First-principles data

GGA-PBEsol predicts that TiFe2Sn in P4/mmm, #123 has a ΔHf of -0.28 eV per atom.
PET-OMat-S (machine-learned potential) gives Ba2Bi2O5 in Ima2, #46 (biaxially strained by -4.5% in the (001) plane) an energy relative to the unstrained structure of 32.89 meV/atom and an average in-plane stress (σxx + σyy)/2 (tensile > 0) of -6.084 GPa.
PBEsol+DMFT gives Mo2Co5Rh in Amm2, #38 (biaxially strained by +2% in the (010) plane) a theoretical Eg of 0.00 eV.
r2SCAN0 predicts that Zn4HgSeTe4 in P1, #1 (biaxially strained by +0.8% in the (001) plane) has a theoretical Eg of 2.41 eV.
PET-OMAD-S (machine-learned potential) gives titanium monosulfide (TiS) in P-6m2, #187 an atomic volume of 14.3 Å³ per atom. When TiS (R-3m) is measured, the volume is 14.86 Å³/atom (diffraction).
SCAN+rVV10 gives HfV2SnS8 in P2/m, #10 (ferromagnetically ordered) a net spin moment of 0.17 μB per atom.
r2SCAN+D3(BJ) gives C4H8N3O4As in P1, #1 (P = 2 GPa) a theoretical minimum direct band gap of 3.664 eV.
HSE predicts that CaTl2Bi2 in P6_3/mmc, #194 has a density of electronic states g(E) within roughly 0.2 eV on either side of the Fermi level of 0.180 states/eV per atom, a G_VRH of 13.20 GPa, an E_VRH of 34.39 GPa, a single-crystal elastic constant C11 of 48.95 GPa, a single-crystal elastic constant C12 of 19.16 GPa and a single-crystal elastic constant C13 of 19.87 GPa.
LAK gives wolframite-type nickel tungstate a net spin moment of 0.33 μB per atom.
SCAN+rVV10 gives Ni2Cu3 in Immm, #71 (biaxially strained by -1% in the (100) plane) a density of electronic states g(E) within roughly 0.2 eV on either side of the Fermi level of 0.853 states/eV per atom and a max. atomic spin moment ms of 0.455 Bohr magnetons.
GGA-PBEsol predicts that K2Ge2Se5 in P2_1/c, #14 has an average electron effective mass of 0.37 m0.
MACE-MPA-0 (machine-learned potential) gives TaNb2W4Ru in R-3m, #166 (remark: without LO-TO splitting) a maximum zone-center phonon frequency (no LO-TO splitting) of 219 cm^-1.
HSE06+BSE predicts that MgZn2Cl6 in C2/m, #12 (biaxially strained by -2.25% in the (001) plane) has an Eb (lowest direct exciton) of 1.011 eV and a n(589 nm) with excitonic effects of 1.968.
HSE gives rock-salt potassium bromide in Fm-3m, #225 (under uniaxial strain of +1.5% in the [111] direction) a theoretical Eg of 5.51 eV. In experiments on unstrained KBr (Fm-3m), the band gap is 7.6 eV.
r²SCAN gives IrRhZnGa in F-43m, #216 a ΔHf of -0.55 eV per atom.
MACE-MPA-0 (machine-learned potential) gives WCo5 in Cmmm (+2.4% biaxial strain in the (001) plane) an atomic volume of 11.6 Å³ per atom.
r²SCAN gives Ba4Pt2AuZn in P-6m2 an atomic volume of 39.5 Å³ per atom.
PET-OMat-S (machine-learned potential) predicts that TlSbTe2 in R-3m (at 1.5 GPa) has an atomic volume of 33.2 Å³ per atom. Experimentally, TlSbTe2 (R-3m) at ambient pressure has a volume of 32.93 Å³/atom (diffraction).
MS-B86bl gives CoNi2Al in P4/mmm, #123 a density of electronic states g(E) within roughly 0.2 eV on either side of the Fermi level of 0.549 states/eV per atom, an avg. Fermi velocity vF of 2.970 10⁵ m/s, a spin polarization around the Fermi energy of -63.08 % and a max. atomic spin moment ms of 1.662 Bohr magnetons.
SCAN predicts that Pb4CdSeTe4 in I4/mmm has a hole conductivity effective mass (directional harmonic mean) of 0.132 m0 and a median optical transition energy E_med of 2.150 eV.
PBEsol+DMFT gives A15 V3Al a maximum PM-phase persistent d-shell moment of 0.479 Bohr magnetons, a largest unscreened (instantaneous) d-shell local moment of 1.947 Bohr magnetons and a quasi-particle mass in units of the bare band mass of 1.420.
TM predicts that hexagonal close-packed niobium has a theoretical Eg of 0.00 eV. Experiment gives Nb (Im-3m) a band gap of 0 eV (a metal, no gap).
GGA-PBEsol predicts that Hf2Ir2Co2InGa in P-4m2, #115 (P-4m2 atomic arrangement with 100% mixed pairs) has a density of electronic states g(E) within roughly 0.4 eV on either side of the Fermi level of 0.465 states/eV per atom, a spin polarization around the Fermi energy of 22.56 % and a max. atomic spin moment ms of 0.936 Bohr magnetons.
GGA-PBEsol gives Fe2Rh2Pd3 in R3m, #160 a density of electronic states g(E) within roughly 0.2 eV on either side of the Fermi level of 1.291 states/eV per atom, a spin polarization around the Fermi energy of 13.83 % and a max. atomic spin moment ms of 2.892 Bohr magnetons.